Benchmark for SrCu2Ga (R-3m)

Volume
- experiment: 20.96 Å³/atom (diffraction)
- calculated, PBE+D3(BJ): 20.34 Å³/atom
- calculated, PET-OMat-S (machine-learned potential): 21.19 Å³/atom
- calculated, N12: 20.48 Å³/atom
- calculated, SCAN: 20.42 Å³/atom
- calculated, DFT (PBE): 21.33 Å³/atom
- calculated, PET-MAD-S 1.6 (machine-learned potential): 20.69 Å³/atom
- calculated, the RPA on the volume (on r2SCAN's orbitals): 20.62 Å³/atom
- calculated, r2SCAN+rVV10: 20.42 Å³/atom
- calculated, DFT (r2SCAN): 20.73 Å³/atom
- calculated, MACE-MPA-0 (machine-learned potential): 21.63 Å³/atom
- calculated, DFT (PBEsol): 20.26 Å³/atom

Lattice constant a
- experiment: 4.271 Å (diffraction)
- calculated, DFT (PBEsol): 4.234 Å
- calculated, DFT (r2SCAN): 4.244 Å

Lattice constant c
- experiment: 15.925 Å (diffraction)
- calculated, DFT (PBEsol): 15.8 Å
- calculated, DFT (r2SCAN): 15.95 Å